First-principles data

hybrid DFT (HSE06) run on Mg5Hg2SeTe6 (Imm2) finished: computed bandgap energy = 1.95 eV
hybrid DFT (HSE06) run on lead metavanadate (C2/m) finished: computed bandgap energy = 3.30 eV [observed: PbV2O6 (Pnma): band gap 2.6 eV]
PBE+D3 run on silver copper aluminum sulfide (AgCuAl₂S₄) (I-4) finished: computed bandgap energy = 1.67 eV
HSE06@PBE run on sodium niobate (Amm2) finished: computed bandgap energy = 3.93 eV [observed: NaNbO3 (Pbcm): optical gap 3.5 eV (at an unstated temperature, by electron energy-loss spectroscopy, on a polycrystal)]
HSEsol run on K2NiAs2 (Cmcm), +2.4% biaxial strain in the (100) plane finished: computed bandgap energy = 1.62 eV
DFT (LDA) run on bismuth tantalate (P-1), at 5 GPa finished: computed bandgap energy = 2.70 eV [observed: BiTaO4 (P-1) at ambient pressure: band gap 3.06 eV (powder, UV-vis diffuse reflectance)]
hybrid DFT (HSE06) run on Cd2AsCl (R3m) finished: computed bandgap energy = 0.00 eV
WC run on defect chalcopyrite mercury gallium selenide (I-4) finished: computed bandgap energy = 0.89 eV [observed: band gap 1.95 eV (300 K, unpolarized, optical absorption)]